Within GGA-PBEsol, EuZn2P2 in No. 164 is found to have an average volume per atom of 19 Å^3/atom.

Within RPBE, inverse spinel cupric ferrite in No. 74 is found to have an average volume per atom of 11 Å^3/atom.

defect chalcopyrite ZnGa2S4 in I-4 was studied in MS2, where its average volume per atom equals 21 Å^3/atom.

Within HSE, calcite-type gallium orthoborate in No. 167 is found to have an average volume per atom of 9 Å^3/atom. When it is measured, the volume is 8.53 Å³/atom (100 K, diffraction).

Within r²SCAN, pyrite-type manganese ditelluride in No. 205 is found to have an average volume per atom of 28 Å^3/atom. Experiment gives it a volume of 27.89 Å³/atom (diffraction).

Within r2SCANh, rutile plumbic oxide is found to have an average volume per atom of 14 Å^3/atom. In experiments on it, the volume is 13.88 Å³/atom (diffraction).

Ta5Ge3 in I4/mcm was studied in r2SCAN0, where its average volume per atom equals 16 Å^3/atom.

HgF (dimercury difluoride) in No. 139 was studied in GGA-PBE, where its average volume per atom equals 21 Å^3/atom. Experimentally, it has a volume of 18.25 Å³/atom (diffraction).

L21 Ru2MnGe was studied in r²SCAN, where its average volume per atom equals 13 Å^3/atom.

alpha-Ta2C in P-3m1 was studied in r2SCAN-L, where its average volume per atom equals 14 Å^3/atom. Experiment gives Ta2C (P-3m1) a volume of 13.77 Å³/atom (293 K, diffraction).

Li2In2GeSe6 in No. 9 was studied in vdW-DF-cx, where its average volume per atom equals 26 Å^3/atom. When Li2In2GeSe6 (Cc) is measured, the volume is 25.68 Å³/atom (296 K, diffraction).

Within PET-OMATPES (a learned potential that was trained on r2SCAN), at its own relaxed structure and not DFT's, Tl2Te in C2/c is found to have an average volume per atom of 35 Å^3/atom. Experiment gives it a volume of 32.68 Å³/atom (293 K, diffraction).